Computed values

Calculations on Li₂RbCsSiO₄ in No. 2 with DFT-r2SCAN yield a calculated energy band gap of 4.97 eV.
Calculations on hafnium bismuth arsenide (Hf₂BiAs) in No. 166 with DFT-HSE06 yield a calculated energy band gap of 0.00 eV.
With evGW@r2SCAN, we obtain for C₁₀H₁₂N₂ in No. 14 (under 0.5 GPa) a calculated energy band gap of 6.93 eV.
With DFT-r2SCAN, we obtain for strontium zinc sulfide (Sr₃ZnS₄) in No. 123 a calculated energy band gap of 1.79 eV.
With DFT-HSE06, we obtain for cesium potassium manganese selenide (CsK₂MnSe₄) in No. 121 (collinear up-up-down state) a calculated energy band gap of 1.46 eV.
Calculations on MnRh in Pm-3m with PBEsol+SOC yield a calculated energy band gap of 0.00 eV.
Calculations on Sc₄SeTe₂ in No. 166 (biaxial ε_∥ = -0.5%, (112̄0) plane) with DFT-PBEsol yield a calculated energy band gap of 0.00 eV.
With DFT-r2SCAN, we obtain for iron telluride (FeTe) in No. 63 a calculated energy band gap of 0.00 eV.
Calculations on cesium potassium gallium fluoride (Cs₂KGaF₆) in No. 225 with LDA+U yield a calculated energy band gap of 6.10 eV.
Calculations on calcium vanadium oxide (CaV₂O₆) in No. 12 with vdW-DF2 yield a calculated energy band gap of 2.76 eV.
With DFT-HSE06, we obtain for indium hafnium oxide (In₂Hf₂O₇) in No. 12 (lattice parameters set to Ga₂Hf₂O₇ values) a calculated energy band gap of 3.21 eV.
With r2SCANh, we obtain for PbGe₂SSe₂ in No. 44 a calculated energy band gap of 0.86 eV.
Calculations on Au2ZnSiSeTe3 in P1 with TPSSh yield a calculated energy band gap of 1.20 eV.
Calculations on GaB2N2Sb in Fmm2 (on the lattice of GaB2N2As) with DFT-HSE06 yield a calculated energy band gap of 0.61 eV.
Calculations on NaSeO2F in P21/m with PBEsol+D3 yield a calculated energy band gap of 3.74 eV.
With DFT-HSE06, we obtain for wolframite-type NbFeO₄ a calculated energy band gap of 3.18 eV. When NbFeO4 (P2/c) is measured, the optical gap is 2.04 eV (monoclinic, powder, diffuse reflectance).
Calculations on molybdenum tungsten oxide (MoWO₆) in No. 99 (biaxial ε_∥ = -3%, (001) plane) with DFT-r2SCAN yield a calculated energy band gap of 0.41 eV.
With EV93, we obtain for AuGaSTe in Cc a calculated energy band gap of 1.93 eV.
Calculations on the Ti-Rh-Al compound TiRh₂Al in No. 225 with DFT-HSE06 yield a calculated energy band gap of 0.00 eV.
Calculations on Re₂Nb₂S₇Te in No. 6 (+1% uniaxial deformation along [010]) with HISS yield a calculated energy band gap of 1.15 eV.
Calculations on C6H16O14 in P-1 (at 2 GPa) with evGW0@r2SCAN yield a calculated energy band gap of 8.31 eV.
Calculations on the Nb-Cu-Al compound NbCu₂Al in No. 225 with DFT-HSE06 yield a calculated energy band gap of 0.00 eV.
Calculations on BeCdHgSe3 in P3m1 (+0.5% biaxial strain in the (0001) plane) with DFT-r2SCAN yield a calculated energy band gap of 0.72 eV.
Calculations on ZrTaSe2Te2 in P-3m1 (at 1 GPa) with DFT (LDA) yield a calculated energy band gap of 0.00 eV.
With mBEEF, we obtain for TiP-type HfAs (biaxial ε_∥ = +2%, (0001) plane) a calculated energy band gap of 0.00 eV.
Calculations on barium platinum silicide (BaPtSi₃) in No. 107 ((001) biaxial strain, ε_∥ = -4.5%, ε_⊥ = 0) with DFT-PBEsol yield a calculated energy band gap of 0.00 eV. In experiments on unstrained BaPtSi3 (I4mm), the band gap is 0 eV (a metal, no gap).
With DFT-r2SCAN, we obtain for strontium rhodium tin arsenide (SrRh₆Sn₃As) in No. 187 (under +4.5% shear between [112̄0] and [11̄00]) a calculated energy band gap of 0.00 eV.
Calculations on Al₃GaBP₅ in No. 160 (biaxial ε_∥ = -1%, (101̄0) plane) with GW (G0W0@PBEsol) yield a calculated energy band gap of 1.72 eV.
Calculations on trirutile Ta₂ZnO₆ (biaxial ε_∥ = +1.5%, (100) plane) with TPSS yield a calculated energy band gap of 2.91 eV. Experimentally, unstrained Ta2ZnO6 (Pbcn) has a band gap of 4.36 eV.
Calculations on C₂₀H₁₆Br₂ in No. 2 (under 1.5 GPa) with HSE06+D3 yield a calculated energy band gap of 4.07 eV.
With DFT (LDA), we obtain for the Co-Al compound Co₅Al in No. 189 (biaxial ε_∥ = -1%, (0001) plane) a calculated energy band gap of 0.00 eV.
With DFT-PBEsol, we obtain for barium lead ruthenium oxide (BaPbRu₂O₆) in No. 156 a calculated energy band gap of 0.00 eV.